With PBE, we obtain for LuGdO₃ (P3m1) a min. optical phonon freq. at Γ (imag. as negative) of 97.52 cm⁻¹. With PBEsol, we obtain for Al₃Sc₄N₇ (Immm) a longest Al–X distance (X = first-shell neighbor) of 2.184 angstrom. Calculations on a sheet of GeSb2Te4 with HSE06@PBE (remark: doubtful) yield an ionization potential of 5.28 eV. Calculations on La3NaAu2O6 (C2/m) with revPBE (remark: doubtful) yield a directional harmonic mean hole mass ⟨1/mh*⟩⁻¹ of 1.971 mₑ. Calculations on PdPtSe₃S (P2₁) (-1.5% uniaxial strain along [010]) with rev-vdW-DF2 yield an atomic volume of 21.7 Å^3/atom. Calculations on B2 nickel beryllide with MACE-MPA-0 (machine-learned potential) yield a Voigt–Reuss–Hill shear modulus of 88.62 GPa, a Hill Young's modulus EH of 226.2 GPa, a stiffness matrix element C11 of 252.1 GPa, a stiffness matrix element C12 of 126.4 GPa, a stiffness matrix element C44 of 111.5 GPa and a Poisson's ratio (Voigt–Reuss–Hill average) of 0.276. As measured, it has a Young's modulus of 186 GPa. Calculations on GaInPSb (Pmm2) (-1% biaxial strain in the (001) plane) with CHGNet 0.3.0 (machine-learned potential) (remark: doubtful: it relaxed to a cell whose proportions differ from the given one's by over 8%) yield a min. optical phonon freq. at Γ (imag. as negative) of 40.46 cm⁻¹. With PBEsol, we obtain for Sc₂BiLaO₆ (R32) (on the lattice of LaBiAl2O6) a directional harmonic mean hole mass ⟨1/mh*⟩⁻¹ of 1.708 mₑ. With SevenNet-0 (machine-learned potential), we obtain for FeAuTe₂ (Cm) (remark: doubtful) a formation enthalpy of 0.00 eV/atom. Calculations on spinel Ni₂ZnO₄ (+2.4% biaxial strain in the (111) plane) with PBE yield an atomic volume of 10.4 Å^3/atom. With PBEsol, we obtain for SnSi₇C₈ (R3m) (+4.5% shear strain between [11-20] and [1-100]) a calculated Eg of 0.00 eV. With MACE-MPA-0 (machine-learned potential), we obtain for AgAs2 (I4/mmm) a formation enthalpy of 0.26 eV/atom. With PBE, we obtain for BiYNa (I4/mmm) an atomic volume of 29.6 Å^3/atom. Calculations on AlGaPSb (R3m) (-1.5% biaxial strain in the (0001) plane) with PBEsol yield an atomic volume of 23.9 Å^3/atom. With PBEsol, we obtain for Pt₃CoGeSi₃ (Pm) (-2% biaxial strain in the (010) plane) an average DOS within approximately ±0.2 eV of the Fermi level of 0.279 states/eV per atom. With PBE, we obtain for a nanosheet of iron dibromide a min. optical phonon freq. at Γ (imag. as negative) of 93.48 cm⁻¹. With PET-OMAD-S+D3(BJ) (machine-learned potential), we obtain for 2H delafossite silver indium oxide (-3% biaxial strain in the (0001) plane) a ΔE vs. the undeformed cell of 16.86 meV atom⁻¹ and a direction-averaged in-plane stress σip (positive for tension) of -6.571 GPa. With r2SCAN, we obtain for CdMg2ZnS3Se (Cm) (+2.4% biaxial strain in the (001) plane, other dimensions held) a mean NN distance of 2.459 angstrom, a shortest center-to-vertex distance in the S coordination polyhedron of 2.404 angstrom and a longest S–X distance (X = first-shell neighbor) of 2.589 angstrom. Calculations on AlGa₃O₆ (Cm) (at 9 GPa) with GFN1-xTB (tight binding) yield an atomic volume of 10.4 Å^3/atom. Calculations on lead zirconate titanate 50/50 (P4/mmm) with LDA yield an atomic volume of 12.8 Å^3/atom. Calculations on tetragonal calcium titanium trioxide (+2% biaxial strain in the (001) plane, other dimensions held) with PET-MAD-S 1.6 (machine-learned potential) yield a ΔE vs. the undeformed cell of 10.62 meV atom⁻¹ and a direction-averaged in-plane stress σip (positive for tension) of 7.284 GPa. With revPBE+D3(BJ), we obtain for AlIn₂Sb₃ (P3m1) a Voigt–Reuss–Hill shear modulus of 22.85 GPa, a Hill Young's modulus EH of 59.11 GPa, a stiffness matrix element C11 of 82.61 GPa, a stiffness matrix element C12 of 32.45 GPa and a stiffness matrix element C13 of 27.53 GPa. With LAK, we obtain for Fe₂LaBaO₆ (Fm-3m) (spins alternating (111) planes) (remark: doubtful: it includes the strain energy of another functional's geometry) a total energy with respect to the ferromagnetically initialised solution of -28.01 meV per Fe atom. With PET-OMat-S (machine-learned potential), we obtain for NiAs-type SnIr (P6₃/mmc) (+4.5% uniaxial strain along [1-100], other dimensions held) a ΔE vs. the undeformed cell of 21.66 meV atom⁻¹ and a uniaxial stress σ (positive in tension) of 7.577 GPa.